Simulation summary

1. trigonal ordered Mg0.5Hg0.5S (P3m1): DD-RSH-CAM calculated band gap 2.04 eV
2. tetragonal SrTiO3 (I4/mcm), +1.2% shear strain between [110] and [001]: r2SCAN+rVV10 calculated band gap 2.33 eV [observed: unstrained SrTiO3 (perovskite, I4/mcm): band gap = 3.26 eV (single crystal, 3 K, optical absorption)]